First-principles data

compound; symmetry; method; remark; heat of formation [eV/atom]; measured
MgCO3 (magnesium carbonate); #62; PBE; -; -2.04; MgCO3 (R-3c): formation enthalpy = -1112 kJ/mol (298 K)
zinc-blende gallium mononitride; -; PBE; doubtful: it includes the strain energy of another functional's geometry; -0.45; GaN (P63mc): formation enthalpy = -37.7 kcal/mol (standard heat of formation extracted from N2 equilibrium pressure curve, equilibrium N2 pressure)
HfVWC2; R3m; PET-OMAD-S (machine-learned potential); -; -0.47; -
PtCu3; #47; PET-OMat-S (machine-learned potential); -; -0.10; PtCu3 (Pm-3m): formation enthalpy = -43.2 kJ/mol, or -0.112 eV per atom
KCrAs2S7; #5; PBEsol; -; -0.37; -
Au2AlBC2; #187; PBE; doubtful: it includes the strain energy of another functional's geometry; 0.84; -
MgCd2ZnO4; Pm; vdW-DF; doubtful: it includes the strain energy of another functional's geometry; -1.71; -
Pb3HfTi2O9; #99; r2SCAN; doubtful: it relaxed to a cell whose proportions differ from the given one's by over 8%; -2.60; -
MoAg; Pmma; r2SCAN; -; 0.54; -
ordered HgS0.6Te0.4; #160; PBE; -; -0.12; -
ZrV3O8; #115; PBE; -; -2.58; -
BaZn2B2; I4/mmm; PET-OMat-S (machine-learned potential); -; 0.41; -
AgLaTa2O7; P4/mmm; PBE; doubtful: it includes the strain energy of another functional's geometry; -2.62; -
HfSiC2; #186; PET-OMAD-S (machine-learned potential); -; -0.03; -
Fe2Co5Pt3; #156; PW91; doubtful: it includes the strain energy of another functional's geometry; 0.10; -
ordered WNbS0.5Se3.5; #156; PBE+D3(BJ); -; -0.74; -
CaInNH2; #187; rev-vdW-DF2; -; 0.06; -
Ru2IrNi; #156; PBE; -; 0.02; -
Ta6PtAl; #200; PBE; doubtful: it includes the strain energy of another functional's geometry; -0.29; -
Rb6SbPTe8; #38; PET-OMat-S (machine-learned potential); -; -0.64; -
ordered Cd0.75Zn0.25Se; #65; PBEsol; -; -0.45; -
Sc3LaB; Pm-3m; LDA; -; -0.01; -
MnTaN2; #187; PET-OMat-S (machine-learned potential); not the ground state; -0.63; -
CaLi2; I4/mmm; MS2; -; 0.01; CaLi2 (P63/mmc): formation enthalpy = -8.1 kJ/mol (by solution calorimetry)
Hf2VC3; #10; r2SCAN; -; -0.86; -
Zn3Bi2S2Cl8; #12; r2SCAN+rVV10; doubtful: it includes the strain energy of another functional's geometry; -1.10; -
TaW4CN4; #187; PBEsol; doubtful: it includes the strain energy of another functional's geometry; -0.52; -
PbV2P4O14; P-1; PBE; -; -2.18; -
WAsI; #187; revPBE; doubtful: it includes the strain energy of another functional's geometry; 0.59; -
ordered In0.75Ga0.25P; #160; PET-OMAD-S (machine-learned potential); -; -0.23; -
Ga2AlP2As; #156; r2SCAN; -; -0.56; -
ScAg2Mg; Fm-3m; LDA; doubtful: it includes the strain energy of another functional's geometry; -0.30; -